{"compound": "Sc3MoO6", "space_group": "R-3", "method": "r2SCAN+U", "calculated direct gap E_g^dir [eV]": 3.07}
{"compound": "Fe₂O(O₂)₂", "space_group": "I422, #97", "method": "r2SCAN+U", "max. AM spin splitting [eV]": 0.30, "mean altermagnetic spin-splitting energy ⟨ΔE⟩ [eV]": 0.074, "altermagnetic (AM) stabilisation energy ΔE = min(E_non-AM) − min(E_AM) [meV per magnetic atom]": 26.5}
{"compound": "YMn₂Si₂", "space_group": "I4/mmm, #139", "method": "r²SCAN", "largest site-resolved magnetic moment [Bohr magnetons]": 2.37, "magnetization [T]": 0.00, "absolute DOS spin polarization at E_F [%]": 0.00, "min(E_non-FM) − E_FM [meV per magnetic atom]": -27.9, "experiment": "ordered moment 2.4 μB (for Mn, 80 K, neutron powder diffraction)"}
{"compound": "CuMn(CO₃)₂", "space_group": "P2₁/c, #14", "method": "spin-polarised G0W0@HSE06 (with r2SCAN+U's spin-orbit coupling added)", "splitting between majority- and minority-spin CBMs (HSE06-based G0W0, SOC included) [eV]": 0.00, "HSE06+G0W0 band gap with spin-orbit coupling [eV]": 4.48, "onset of unoccupied d states measured from E_C (G0W0+SOC, HSE06 starting point) [eV]": 0.00}